| crystal | space group | system | theory | remark | result | experimental value |
|---|---|---|---|---|---|---|
| CeRhHg2In3 | P-4m2, No. 115 | - | GGA-PBE | - | net spin moment 0.09 μ_B/atom | - |
| ScAlO3 | R32, No. 155 | +2% uniaxial strain along [0001] | GGA-PBEsol | - | average electron effective mass 1.76 m₀ | - |
| NaBiO2 | C2/c, No. 15 | -0.75% uniaxial strain along [001] | PBE+D4 | - | mean atomic volume 15.4 Å3/atom | unstrained NaBiO2 (C2/c): volume 15.60 Å³/atom (diffraction) |
| cubic CdTe | - | -4.5% uniaxial strain along [111] | GGA-PBE | - | unit-cell parameter a 6.579 Å; crystal density 5.611 g/cm^3; average nearest-neighbor distance 2.827 Å; min. Te–1NN distance 2.827 Å; longest Te–neighbour distance in the first coordination sphere 2.858 Å; average strain perpendicular to the loading direction 1.306 % | unstrained CdTe (ZnS type (cubic), F-43m): density 5.858 g/cm³ (powder, 301 K, X-ray diffraction); unstrained CdTe (zincblende, F-43m): a = 6.482 Å (298 K) |
| ZnHgSSe | R3m, No. 160 | +2% uniaxial strain along [11-20] | HSE06@PBE | - | calculated E_gap 1.16 eV | - |
| h-BN | - | - | rev-vdW-DF2 | - | mean atomic volume 9.0 Å3/atom | volume 9.04 Å³/atom (diffraction) |
| ZrS2 | Pca21, No. 29 | - | HSE06@PBE | - | calculated smallest direct gap 2.218 eV | - |
| Ru2PtNi | P-6m2, No. 187 | - | PET-OMat-S (machine-learned potential) | without LO-TO splitting | highest phonon wavenumber at q = 0 (without LO–TO splitting) 254 cm⁻¹ | - |
| Sc2InGaO6 | R3, No. 146 | - | r²SCAN | without LO-TO splitting | highest phonon wavenumber at q = 0 (without LO–TO splitting) 650 cm⁻¹ | - |
| RbNbO3 | P4mm, No. 99 | on the lattice of KNbO3 | GW (G₀W₀@PBE) | - | calculated smallest direct gap 3.406 eV | - |
| AlB2-type ZrB2 | P6/mmm, No. 191 | -1.2% biaxial strain in the (0001) plane | GGA-PBE | - | unit-cell parameter a 3.130 Å; lattice parameter c 3.559 Å; crystal density 6.205 g/cm^3; average nearest-neighbor distance 2.050 Å; min. B–1NN distance 1.807 Å; longest B–neighbour distance in the first coordination sphere 1.807 Å | unstrained ZrB2 (P6/mmm): a = 3.169, c = 3.53 Å, density 6.09 g/cm³ (X-ray density) |
| rhombohedral AlF3 | - | +1.5% shear strain between [1-100] and [11-20] | GLLB-SC | - | calculated smallest direct gap 13.51 eV | unstrained AlF3 (R-3c): band gap 11.0 eV (approximate value) |